Computed values

Q: What does r2SCAN+rVV10 give for CdNiC2O6 in R-3?
A: The volume is 10.0 Å³/atom.

Task: estimate the HISS result for MgIrZn2 in P4/mmm.
Answer: volume 14.5 Å³/atom

Task: estimate the DFT-r2SCAN result for BaSrPb4Te6 in C2/m (under uniaxial strain of -3.6% in the [010] direction).
Answer: volume 36.5 Å³/atom

Task: estimate the r2SCAN+SOC result for In3BN3P in P3m1 (-1% biaxial strain in the (11-20) plane).
Answer: volume 14.6 Å³/atom

Q: What does DFT (LDA) give for NbIr in P4/mmm?
A: The volume is 15.3 Å³/atom.
Measurements on it find a volume of 15.66 Å³/atom (diffraction).

Q: What does PET-MAD-S 1.6+D3(BJ) (machine-learned potential) give for Ga4AlP5 in R3m?
A: The volume is 20.0 Å³/atom.

Task: estimate the vdW-DF result for RbScSe2 in R-3m.
Answer: volume 29.3 Å³/atom

Task: estimate the PET-MAD-S 1.6+D3(BJ) (machine-learned potential) result for Bi2AsP5S12 in Pm.
Answer: volume 22.1 Å³/atom

Q: What does DFT-r2SCAN give for CaIn2SnO6 in R3 (-0.75% biaxial strain in the (10-10) plane)?
A: The volume is 12.9 Å³/atom.

Q: What does optB86b-vdW give for Sn3Pt2S8Se2 in P3m1?
A: The volume is 21.7 Å³/atom.

Q: What does DFT-r2SCAN give for Rh2PdZn3 in P4/mmm (-0.5% biaxial strain in the (100) plane)?
A: The volume is 13.4 Å³/atom.

Q: What does SOGGA give for HgMg3Se3Te in P3m1 (under biaxial strain of +2.4% in the (11-20) plane)?
A: The volume is 28.7 Å³/atom.

Q: What does HSEsol give for InAlAsSb in P2221?
A: The volume is 27.9 Å³/atom.

Task: estimate the DFT (LDA) result for LiO in P-62m (under uniaxial strain of +3% in the [1-100] direction).
Answer: volume 8.0 Å³/atom
As measured, unstrained LiO (P63/mmc) has a volume of 8.47 Å³/atom (diffraction).

Task: estimate the r2SCAN+D3(BJ) result for HfTiSe4 in C2/m.
Answer: volume 23.6 Å³/atom

Task: estimate the DFT-r2SCAN result for CaCdPH in P6_3mc.
Answer: volume 19.0 Å³/atom

Task: estimate the DFT-PBEsol result for NbPd2Sn in Fm-3m.
Answer: volume 16.7 Å³/atom

Task: estimate the WC result for HfSiO4 in I41/amd (at 10 GPa).
Answer: volume 10.3 Å³/atom
In the lab, HfSiO4 (I41/amd) at ambient pressure shows a volume of 10.73 Å³/atom (diffraction).

Q: What does SevenNet-l3i5+D3(BJ) (machine-learned potential) give for Sc2Te2O6ClF in Pm?
A: The volume is 16.8 Å³/atom.

Task: estimate the MACE-MPA-0 (machine-learned potential) result for Y3NiCu2Al3 in P-62m.
Answer: volume 19.2 Å³/atom

Q: What does DFT (LDA) give for BaMoO4 in P2_1/m?
A: The volume is 15.8 Å³/atom.
In the lab, BaMoO4 (I41/a) shows a volume of 16.67 Å³/atom (298 K, diffraction).

Q: What does DFT-r2SCAN give for Ti2CuGe in P4/mmm (under biaxial strain of -1% in the (001) plane)?
A: The volume is 14.6 Å³/atom.

Task: estimate the DFT-PBEsol result for Sc2NiPd in P4/mmm.
Answer: volume 16.3 Å³/atom

Task: estimate the DFT-PBEsol result for ZnGa2O4 spinel (under uniaxial strain of -1% in the [111] direction).
Answer: volume 10.3 Å³/atom

Q: What does r2SCAN+D4 give for Rb2K2BeAsP in R3m (under uniaxial strain of -3% in the [11-20] direction)?
A: The volume is 34.6 Å³/atom.

Q: What does DFT-PBEsol give for Nb2MoAl in P42/mmc?
A: The volume is 16.3 Å³/atom.

Q: What does MACE-MPA-0 (machine-learned potential) give for Zn2TeSe in Cm (under biaxial strain of +0.8% in the (001) plane)?
A: The volume is 31.3 Å³/atom.

Task: estimate the rVV10 result for HfSSe in P3m1.
Answer: volume 24.2 Å³/atom

Task: estimate the HSEsol result for YAg2GaSi in Cmcm.
Answer: volume 18.5 Å³/atom

Q: What does rev-vdW-DF2 give for HfO2 in P-3m1?
A: The volume is 13.9 Å³/atom.
Experiment gives HfO2 (P21/c) a volume of 11.53 Å³/atom (diffraction).

Task: estimate the DFT-r2SCAN result for Cd3SeTe2 in P-3m1.
Answer: volume 26.4 Å³/atom

Task: estimate the r2SCAN+rVV10 result for ScAl3N4 in P3m1 (under biaxial strain of +1% in the (0001) plane).
Answer: volume 11.5 Å³/atom